DFT results

PBEsol gives Pt (space group Fm-3m) an elastic constant C44 of 78.45 GPa, a Poisson's ratio (Hill average) of 0.393, a longitudinal speed of sound in a polycrystal of 4.156 km/s, a transverse speed of sound in a polycrystal of 1.742 km/s and an elastic Debye temperature of 237.6 K. Experiment gives Pt (Fm-3m) a C44 of 76 GPa (fcc), a Poisson's ratio of 0.38 (293 K), a longitudinal speed of sound of 3.96 km/s (polycrystal, 293 K), a transverse speed of sound of 1730 m/s (293 K) and a Debye temperature of 225 K (fcc, 298 K).
PET-OMAD-S (machine-learned potential) predicts that V₅HfCN₅ (space group P3m1) has an elastic constant C44 of 179.9 GPa.
PBEsol predicts that InGaAlSb₃ (space group P3m1) (remark: doubtful) has an elastic constant C44 of 22.57 GPa, a Poisson's ratio (Hill average) of 0.295, a Vickers hardness (empirical estimate) of 3.476 GPa, a longitudinal speed of sound in a polycrystal of 3.913 km/s, a transverse speed of sound in a polycrystal of 2.108 km/s and an elastic Debye temperature of 223.5 K.
PET-MAD-S 1.6+D3(BJ) (machine-learned potential) gives wurtzite GaAs an elastic constant C44 of 33.24 GPa, a Poisson's ratio (Hill average) of 0.243, a Vickers hardness (empirical estimate) of 6.181 GPa, a longitudinal speed of sound in a polycrystal of 4.751 km/s, a transverse speed of sound in a polycrystal of 2.767 km/s and an elastic Debye temperature of 323.9 K. Experimentally, GaAs (F-43m) has a Poisson's ratio of 0.24, a Vickers hardness of 6.8 GPa (load 0.5 N, 295 K), a longitudinal speed of sound of 5.15 km/s (acoustic velocity for backward Brillouin scattering) and a transverse speed of sound of 3.35 km/s (single crystal, 300 K, piezoelectrically active shear mode). Experimentally, GaAs (zincblende, F-43m) has a Debye temperature of 345 K (0 K, from elastic constants).